Simulation summary

We ran vdW-DF-cx on spinel nickel chromite [Fd-3m] and found that its volume per atom is 9.9 Å³/atom. In experiments on it, the volume is 10.24 Å³/atom (302 K, diffraction).
We ran optB88-vdW on hcp cobalt [P63/mmc] and found that its volume per atom is 10.8 Å³/atom. In the lab, it shows a volume of 11.07 Å³/atom (diffraction).
We ran r²SCAN+D4 on SmRh2 [Fd-3m] (remark: 4f moments left out) and found that its magnetic moment is 0.00 μB per atom. In the lab, SmRh2 (Fd-3m) shows a saturation moment per atom of 0.177 μB (cubic Laves).
When TlTaS3 [Pnma] is calculated with hybrid DFT (HSE06), the calculated direct gap E_g^dir is 1.24 eV. Measurements on TlTaS3 (Pnma) find an optical gap of 0.78 eV (at an unstated temperature).
We ran revPBE on C54 TiSi2 [Fddd] and found that its bulk modulus B_0 is 137 GPa. In the lab, it shows a bulk modulus of 148.9 GPa (single crystal, Hill average of Nakamura's measured elastic constants).
We ran hybrid DFT (HSE06) on cotunnite-type lead(II) bromide [Pnma] (based on the r²SCAN-rVV10 crystal structure) and found that its calculated energy gap is 4.07 eV. When it is measured, the optical gap is 3.93 eV (8 K, two-photon excitation spectroscopy).
We ran rev-vdW-DF2 on tetragonal scheelite BiVO4 [I41/a] and found that its lattice parameter a is 5.140 Å and its lattice parameter c is 11.680 Å. In the lab, it shows a = 5.147, c = 11.722 Å (tetragonal scheelite type).
When rhombohedral bismuth telluride (based on the r²SCAN-rVV10 crystal structure) is calculated with mTASK, the calculated energy gap is 1.19 eV. In the lab, it shows a band gap of 0.14 eV (rhombohedral).
When monoclinic gallium(III) oxide is calculated with r²SCAN+rVV10, the bulk modulus B_0 is 186 GPa. As measured, it has a bulk modulus of 202 GPa (β).
We ran MS2 on L21 Co2TiAl and found that its volume per atom is 12.3 Å³/atom.
When A15 Zr3Au [Pm-3n] is calculated with MS2, the volume per atom is 20.6 Å³/atom. As measured, it has a volume of 20.64 Å³/atom (diffraction).
We ran HSE06+D3 on L12 Fe3Pt [Pm-3m] and found that its volume per atom is 13.0 Å³/atom. Measurements on it find a volume of 14.49 Å³/atom (diffraction).
We ran PBE0 on indium arsenide (remark: without LO-TO splitting) and found that its top zone-centre optical mode is 215 1/cm. In experiments on it, the highest zone-centre phonon is 215 cm⁻¹ (polycrystal, far-infrared reflectivity).
We ran r²SCAN+D4 on cubic cerium dioxide and found that its volume per atom is 13.3 Å³/atom. Experiment gives it a volume of 13.18 Å³/atom (298 K, diffraction).
We ran optB88-vdW on B2 TiCo [Pm-3m] and found that its isotropic shear modulus is 63.1 GPa, its isotropic modulus of elasticity E is 169 GPa, its ν (polycrystalline) is 0.336, its elastic stiffness coefficient c11 is 265 GPa, its elastic stiffness coefficient c12 is 125 GPa and its elastic stiffness coefficient c13 is 125 GPa. As measured, it has a shear modulus of 54 GPa, a Young's modulus of 143 GPa, a C11 of 203 GPa (rectangular parallelepiped resonance) and a C12 of 129 GPa (rectangular parallelepiped resonance).
When CdI2-type magnesium iodide [P-3m1] is calculated with PBE0, the lattice parameter a is 4.177 Å and the lattice parameter c is 7.710 Å. When it is measured, a = 4.148, c = 6.894 Å (hexagonal).